DFT results

1. TiMo (space group Pm-3m): HSEsol (remark: without LO-TO splitting) highest-frequency Γ mode without LO–TO splitting 253 1/cm
2. β-indium(II) selenide (space group P6₃/mmc): PET-OMat-S+D3(BJ) (machine-learned potential) (remark: without LO-TO splitting) highest-frequency Γ mode without LO–TO splitting 221 1/cm [observed: highest zone-centre phonon 227 cm⁻¹ (micro-Raman at room temperature)]